{"compound": "orthorhombic SnS", "space_group": "Pnma, orthorhombic", "system": "biaxially strained by +3% in the (001) plane", "method": "PBEsol", "remark": "without LO-TO splitting", "highest Γ-point phonon frequency [cm-1]": 275}
{"compound": "β-ZrSi", "space_group": "Cmcm", "method": "LDA", "minimum optical phonon frequency ω_min at the Γ point (imaginary modes negative) [cm-1]": 163.8}
{"compound": "ordered Nb0.5Ta1.5Si", "space_group": "Fmm2, orthorhombic", "method": "LDA", "remark": "doubtful: it includes the strain energy of another functional's geometry", "formation energy from the elements [eV/atom]": -0.58}
{"compound": "ordered HgS0.2Se0.2Te0.6", "space_group": "R3m, rhombohedral", "system": "[0001] axis strained uniaxially by +2%", "method": "SevenNet-l3i5 (machine-learned potential)", "E_strained − E_unstrained [meV per atom]": 2.047, "applied uniaxial stress (σ > 0 for tension) [GPa]": 0.985}
{"compound": "Au3Ta", "space_group": "P4/mmm, tetragonal", "method": "HSE06", "formation energy from the elements [eV/atom]": -0.05}
{"compound": "ThTeF2", "space_group": "Pmmn, orthorhombic", "system": "[001] axis strained uniaxially by -1.6%", "method": "PET-OMat-S (machine-learned potential)", "minimum optical phonon frequency ω_min at the Γ point (imaginary modes negative) [cm-1]": 55.97}
{"compound": "K3CuC4N4", "space_group": "R3c", "method": "r2SCAN", "unit-cell parameter a [Å]": 9.647, "cell length c [Å]": 17.03, "ρ [g/cc]": 2.068, "average nearest-neighbor distance [Å]": 1.640, "measured": "density = 2.03 g/cm³"}
{"compound": "InB4NAs4", "space_group": "R3m, rhombohedral", "system": "biaxially strained by -1.2% in the (10-10) plane", "method": "PBEsol", "remark": "without LO-TO splitting", "highest Γ-point phonon frequency [cm-1]": 976}
{"compound": "ordered Mg0.5Zn0.5O", "space_group": "R-3m, rhombohedral", "system": "under +3.6% shear between [0001] and [11-20]", "method": "HSE06", "computed band gap [eV]": 4.41, "measured": "Mg0.5Zn0.5O (alloy): band gap = 4.5 eV (film, metastable solid solution)"}
{"compound": "In6Ir", "space_group": "P4/mmm, tetragonal", "system": "biaxially strained by +1.5% in the (110) plane", "method": "OFR2", "remark": "doubtful", "density of electronic states g(E) within roughly 0.2 eV on either side of the Fermi level [states/eV per atom]": 0.480}
{"compound": "HgSrAsI", "space_group": "R-3m, rhombohedral", "method": "PET-OMat-S+D3(BJ) (machine-learned potential)", "formation energy from the elements [eV/atom]": -1.00}
{"compound": "ScNi4Pb", "space_group": "Cmmm", "method": "PBEsol", "minimum optical phonon frequency ω_min at the Γ point (imaginary modes negative) [cm-1]": -41.55}
{"compound": "V2HfSrO8", "space_group": "P-3m1, trigonal", "method": "HSE06", "computed band gap [eV]": 4.67}
{"compound": "MgBaF4", "space_group": "Cmcm, orthorhombic", "method": "LDA", "remark": "doubtful: it includes the strain energy of another functional's geometry", "formation energy from the elements [eV/atom]": -3.92}
{"compound": "PtNO2F6", "space_group": "Cmmm, orthorhombic", "system": "pressure: 4.5 GPa", "method": "rVV10", "density of electronic states g(E) within roughly 0.2 eV on either side of the Fermi level [states/eV per atom]": 0.627, "spin polarisation in the vicinity of the Fermi level [%]": -70.83, "maximum local spin moment [μ_B]": 0.393}
{"compound": "Al4CuAg", "space_group": "P4/mmm, tetragonal", "system": "with the lattice vectors of AgCuGa4", "method": "r2SCAN", "density of electronic states g(E) within roughly 0.2 eV on either side of the Fermi level [states/eV per atom]": 0.233}
{"compound": "ordered Mo0.25W0.75", "space_group": "Immm, orthorhombic", "system": "biaxially strained by -1% in the (010) plane", "method": "PBEsol", "remark": "without LO-TO splitting", "highest Γ-point phonon frequency [cm-1]": 260}
{"compound": "TlSrCsI6", "space_group": "P312, trigonal", "system": "with the lattice vectors of CsSrInI6", "method": "PBEsol", "remark": "without LO-TO splitting", "highest Γ-point phonon frequency [cm-1]": 135}
{"compound": "PtAg3", "space_group": "I4/mmm, tetragonal", "method": "r2SCAN", "ρ [g/cc]": 12.93, "average nearest-neighbor distance [Å]": 2.856, "unit-cell parameter a [Å]": 4.084, "cell length c [Å]": 7.985, "average of the 12 shortest interatomic distances from the Ag site [Å]": 2.866}
{"compound": "Zn3Al", "space_group": "Pm-3m", "method": "PET-OMat-S (machine-learned potential)", "minimum optical phonon frequency ω_min at the Γ point (imaginary modes negative) [cm-1]": 98.68}
{"compound": "SnTiNb2S8", "space_group": "P-1, triclinic", "system": "[001] axis strained uniaxially by +1.5%", "method": "r2SCAN+D3(BJ)", "unit-cell parameter a [Å]": 6.730, "lattice constant b [Å]": 6.732, "cell length c [Å]": 7.133, "ρ [g/cc]": 4.027, "average nearest-neighbor distance [Å]": 2.467, "shortest S nearest-neighbour distance [Å]": 2.443}
{"compound": "SrMg2As2", "space_group": "P-3m1", "method": "PET-MAD-S 1.6 (machine-learned potential)", "cell volume per atom [Å³/atom]": 25.1}
{"compound": "MgCd4Te5", "space_group": "I-4m2", "system": "-3% biaxial strain in the (001) plane", "method": "HSE06", "ε⊥ (normal to the (001) plane) [%]": 3.823}
{"compound": "AlGaMn", "space_group": "P4_2/mmc, tetragonal", "method": "PBEsol", "formation energy from the elements [eV/atom]": -0.20}
{"compound": "Ga4AlAs2Sb3", "space_group": "Cm", "method": "r2SCAN", "mean Ga–neighbor distance (4 nearest neighbors) [Å]": 2.579}
{"compound": "IrZrGe", "space_group": "P-6m2, hexagonal", "method": "PBEsol", "elastic constant C13 [GPa]": 107.5, "elastic constant C33 [GPa]": 263.1, "elastic constant C44 [GPa]": 81.65, "intraband plasma frequency ωp (isotropic average) [eV]": 5.017, "unscreened plasma energy in the basal plane [eV]": 4.103, "ωp ∥ c [eV]": 6.469}
{"compound": "BaCsN3O6", "space_group": "R3, rhombohedral", "method": "PBEsol", "computed smallest direct gap [eV]": 2.468}
{"compound": "Mo2RhCo", "space_group": "Pmmm", "method": "r2SCAN", "longest center-to-vertex distance in the Co coordination polyhedron [Å]": 2.685}
{"compound": "InAsO4", "space_group": "Cmmm", "method": "HSE06", "unit-cell parameter a [Å]": 6.413, "lattice constant b [Å]": 6.820, "cell length c [Å]": 2.996, "ρ [g/cc]": 6.432, "average nearest-neighbor distance [Å]": 1.867, "mean In–neighbor distance (6 nearest neighbors) [Å]": 2.126}
{"compound": "AgNb2", "space_group": "P4/nmm, tetragonal", "method": "HSEsol", "cell volume per atom [Å³/atom]": 17.3}
{"compound": "Al2CuMo", "space_group": "P4/mmm, tetragonal", "method": "r2SCAN", "cell volume per atom [Å³/atom]": 13.9}
{"compound": "Mn3Si", "space_group": "Pm-3n", "method": "LDA", "remark": "doubtful", "cell volume per atom [Å³/atom]": 10.4, "measured": "Mn3Si (Fm-3m): volume = 11.71 Å³/atom (diffraction)"}